Task: estimate the rev-vdW-DF2 result for ordered K0.5Na0.5H (Fd-3m).
Answer: volume 17.9 A^3/atom

Task: estimate the HSE result for K2 Lu1 S4 Sc1 (R-3m).
Answer: volume 24.0 A^3/atom

Task: estimate the GGA-PBEsol result for Ho2 Mg1 O6 Ti1 (P2_1/m).
Answer: volume 11.1 A^3/atom

Q: What does r²SCAN give for c-titanium(IV) sulfide?
A: The volume is 19.7 A^3/atom.
As measured, TiS2 (C2/m) has a volume of 39.12 Å³/atom (diffraction).

Q: What does vdW-DF3-opt2 give for H3 Li1 N4 W2 (R3m)?
A: The volume is 8.8 A^3/atom.

Q: What does r²SCAN give for Al1 Be3 Cu1 Pd1 (R3m)?
A: The volume is 10.4 A^3/atom.

Task: estimate the r²SCAN result for In1 Pb2 Sn1 (P4/mmm).
Answer: volume 29.2 A^3/atom

Q: What does HSE06+D3 give for Bi1 In1 Te3 (R3m)?
A: The volume is 30.7 A^3/atom.

Task: estimate the r2SCAN+rVV10 result for F6 In2 Si1 (C2/m).
Answer: volume 15.0 A^3/atom

Task: estimate the HSE06+D3 result for CaHBr (P4/nmm).
Answer: volume 18.3 A^3/atom
As measured, it has a volume of 19.62 Å³/atom (diffraction).

Q: What does r2SCAN+rVV10 give for Ga2 Ge1 I2 (P3m1)?
A: The volume is 31.1 A^3/atom.

Task: estimate the r²SCAN result for ordered Hg0.5Cd0.5 (P6/mmm).
Answer: volume 25.1 A^3/atom

Q: What does r²SCAN give for Ca1 N2 Zr1 (I4_1/amd)?
A: The volume is 13.2 A^3/atom.

Task: estimate the GGA-PBEsol result for Hf1 Sc2 Se4 (Cmmm).
Answer: volume 21.5 A^3/atom

Task: estimate the r²SCAN result for Ca1 Cd1 Li1 (Pnma).
Answer: volume 25.8 A^3/atom

Task: estimate the optB86b-vdW result for I1 N1 O2 Ti2 (P2_1/m).
Answer: volume 17.7 A^3/atom

Task: estimate the r²SCAN result for h-yttrium indium oxide.
Answer: volume 14.0 A^3/atom
As measured, it has a volume of 13.86 Å³/atom (diffraction).

Q: What does vdW-DF3-opt2 give for As1 Ge1 Te1 (R-3m)?
A: The volume is 27.4 A^3/atom.

Q: What does r²SCAN give for Ag1 Cd1 O4 V1 (Cc)?
A: The volume is 14.0 A^3/atom.
Experiment gives Ag1 Cd1 O4 V1 (Pnma) a volume of 13.29 Å³/atom (diffraction).

Q: What does GGA-PBEsol give for β-germanium(IV) nitride (P6_3/m)?
A: The volume is 12.4 A^3/atom.

Task: estimate the r²SCAN result for NaTmPb2 (P4/mmm).
Answer: volume 27.7 A^3/atom

Task: estimate the r²SCAN result for Ir4 Mg1 Rh4 (I4/mmm).
Answer: volume 14.2 A^3/atom

Task: estimate the r2SCAN+rVV10 result for Bi1 Te1 Th1 (Immm).
Answer: volume 33.6 A^3/atom

Task: estimate the r2SCAN+rVV10 result for La1 N3 Re1 (Pm-3m).
Answer: volume 12.2 A^3/atom

Task: estimate the r2SCAN+rVV10 result for C1 Lu2 O2 Pt1 (Immm).
Answer: volume 14.2 A^3/atom

Task: estimate the r2SCAN+rVV10 result for Ba1 Hg1 O2 (R-3m).
Answer: volume 23.4 A^3/atom
Experiment gives Ba1 Hg1 O2 (P6322) a volume of 20.59 Å³/atom (diffraction).

Q: What does r²SCAN give for dilithium molybdate (I-42m)?
A: The volume is 13.3 A^3/atom.
Experiment gives Li2MoO4 (R-3) a volume of 13.49 Å³/atom (150 K, diffraction).

Q: What does r2SCAN+D4 give for Br1 Cu1 Hg1 S1 (Pmma)?
A: The volume is 23.6 A^3/atom.
Measurements on Br1 Cu1 Hg1 S1 (Pmma) find a volume of 23.77 Å³/atom (diffraction).

Q: What does r²SCAN give for LiLa2SbO6 (P21/c)?
A: The volume is 12.9 A^3/atom.
Measurements on LiLa2SbO6 (P21/c) find a volume of 12.81 Å³/atom (diffraction).

Q: What does r²SCAN give for lithium metatitanate (Pmmn)?
A: The volume is 8.6 A^3/atom.
Experimentally, Li2TiO3 (C2/c) has a volume of 8.86 Å³/atom (diffraction).

Q: What does r²SCAN give for Au1 Cs1 Se2 (P4/mbm)?
A: The volume is 32.9 A^3/atom.

Task: estimate the r2SCAN+rVV10 result for Be1 F5 K3 (I4/mcm).
Answer: volume 14.6 A^3/atom
In the lab, Be1 F5 K3 (P4/ncc) shows a volume of 15.38 Å³/atom (diffraction).